{"compound": "MnAlSi", "space_group": "P3112", "system": "no spin", "method": "GGA-PBE", "formation energy [eV/atom]": -0.36}
{"compound": "ScFe2Ge2", "space_group": "Pbcm", "method": "r²SCAN", "net magnetic moment [μB/atom]": 0.00}
{"compound": "ThGeOS2", "space_group": "P4/nmm", "method": "r²SCAN+rVV10", "density [g/cm³]": 6.66, "energy above competing phases [meV/atom]": 101, "cohesive energy [eV/atom]": 5.95}
{"compound": "CsLiHgS2 (cesium lithium mercury sulfide)", "space_group": "Cmme", "method": "r²SCAN", "density [g/cm³]": 5.13, "cohesive energy [eV/atom]": 2.74}
{"compound": "Ti-Nb-Al compound Ti3NbAl2", "space_group": "I4/mmm", "method": "r²SCAN", "bulk modulus [GPa]": 131}
{"compound": "SrGdAgS3 (strontium gadolinium silver sulfide)", "space_group": "C2/m", "method": "r²SCAN+rVV10", "largest atomic moment [μB]": 6.96, "magnetisation [T]": 0.00, "lead of parallel spins over the best other order [meV per magnetic atom]": -2}
{"compound": "Mn-Be compound Mn2Be17", "space_group": "P-6m2", "method": "r²SCAN", "net magnetic moment [μB/atom]": 0.00}
{"compound": "Rh2B (rhodium boride)", "space_group": "Pnnm", "method": "r²SCAN", "volume [Å³/atom]": 11.9}
{"compound": "NiMnCrO4", "space_group": "C2/c", "method": "r²SCAN+U", "volume [Å³/atom]": 10.5}
{"compound": "CoInGaO4", "space_group": "R3m", "method": "r²SCAN+U", "formation energy [eV/atom]": -1.84}
{"compound": "CrNbO4 (chromium niobium oxide)", "space_group": "Cmmm", "method": "r²SCAN+U+rVV10", "density [g/cm³]": 5.36, "energy above competing phases [meV/atom]": 28}
{"compound": "Y(OH)S·H2O", "space_group": "Pmm2", "method": "HSE", "calculated band gap [eV]": 4.33}
{"compound": "K2HfF6 (potassium hafnium fluoride)", "space_group": "Cccm", "measured": "K2HfF6 (C2/c): density 4.76 g/cm³", "method": "r²SCAN", "density [g/cm³]": 4.49, "energy above competing phases [meV/atom]": 25, "cohesive energy [eV/atom]": 5.17}
{"compound": "Mn2TiTaO6 (manganese titanium tantalum oxide)", "space_group": "R3", "method": "r²SCAN", "formation energy [eV/atom]": -2.67}
{"compound": "CaEu2Te3 (calcium europium telluride)", "space_group": "P6322", "method": "r²SCAN", "density [g/cm³]": 5.73, "energy above competing phases [meV/atom]": 69, "cohesive energy [eV/atom]": 4.09, "states at Fermi level [per eV per atom]": 0.04}
{"compound": "W2NiBe2Si (tungsten nickel beryllium silicide)", "space_group": "Cmcm", "method": "r²SCAN", "density [g/cm³]": 11.64, "energy above competing phases [meV/atom]": -78, "cohesive energy [eV/atom]": 5.91, "states at Fermi level [per eV per atom]": 0.22}
{"compound": "rock-salt YP", "space_group": "Fm-3m", "measured": "density 4.388 g/cm³ (X-ray), cohesive energy 1051 kJ/mol, or 5.446 eV per atom (heats of formation)", "method": "r²SCAN", "density [g/cm³]": 4.34, "cohesive energy [eV/atom]": 5.62, "states at Fermi level [per eV per atom]": 0.073}
{"compound": "ferroelectric orthorhombic HfO2", "method": "an optimally tuned hybrid (PBE-based, with a spin-orbit correction)", "calculated excess of the least direct gap over the band gap, by the optimally tuned hybrid [eV]": 0.30}
{"compound": "LaAlGe (lanthanum aluminum germanide)", "space_group": "I41md", "method": "r²SCAN", "density [g/cm³]": 5.60, "energy above competing phases [meV/atom]": -65, "cohesive energy [eV/atom]": 4.60, "states at Fermi level [per eV per atom]": 0.12}
{"compound": "Rb2AgBiCl6 (rubidium silver bismuth chloride)", "space_group": "Fm-3m", "method": "r²SCAN+rVV10", "density [g/cm³]": 3.85, "energy above competing phases [meV/atom]": 29, "cohesive energy [eV/atom]": 3.10}
{"compound": "Ca3Ir4Sb4 (calcium iridium antimonide)", "space_group": "I-43m", "method": "r²SCAN", "net magnetic moment [μB/atom]": 0.18}
{"compound": "CsCl-type LaTe", "method": "GGA-PBE", "largest atomic moment [μB]": 0.25, "magnetisation [T]": 0.09, "size of the spin polarisation at Fermi level [%]": 9, "lead of parallel spins over the best other order [meV per magnetic atom]": 6}
{"compound": "Al2Cs2S3Br2", "space_group": "P-1", "method": "GGA-PBE", "net magnetic moment [μB/atom]": 0.00}
{"compound": "CrVO4H", "space_group": "Pm", "method": "r²SCAN", "largest atomic moment [μB]": 2.37, "magnetisation [T]": 0.76, "lead of parallel spins over the best other order [meV per magnetic atom]": 16}
{"compound": "NaGeVO5", "space_group": "C2/c", "method": "r²SCAN", "density [g/cm³]": 4.10, "energy above competing phases [meV/atom]": 32, "cohesive energy [eV/atom]": 5.19}
{"compound": "TmTl3TeSe5", "space_group": "Cm", "method": "HSE", "remark": "4f levels left out", "calculated least direct gap [eV]": 0.88}
{"compound": "LiVN2 (lithium vanadium nitride)", "space_group": "R-3m", "method": "r²SCAN", "formation energy [eV/atom]": -0.93}
{"compound": "Cs2PtF6 (cesium platinum fluoride)", "space_group": "P-3m1", "method": "r²SCAN+rVV10", "density [g/cm³]": 5.92, "energy above competing phases [meV/atom]": -74, "cohesive energy [eV/atom]": 3.89}
{"compound": "LuRu3Si2 (lutetium ruthenium silicide)", "space_group": "P6/mmm", "system": "without spin polarization", "method": "r²SCAN", "density [g/cm³]": 9.45, "cohesive energy [eV/atom]": 6.08, "states at Fermi level [per eV per atom]": 0.874}
{"compound": "Au-Cd compound Au3Cd", "space_group": "I4/mmm", "system": "(114) facet", "method": "r²SCAN", "work function [eV]": 4.83}
{"compound": "1T'-TaTe2", "system": "without spin polarization", "measured": "TaTe2 (C2/m): volume 26.32 Å³/atom (diffraction)", "method": "r²SCAN+rVV10", "volume [Å³/atom]": 26.7}
{"compound": "Ta-Co-Sn compound Ta4Co3Sn4", "space_group": "P-43m", "system": "without spin polarization", "method": "r²SCAN", "formation energy [eV/atom]": -0.06}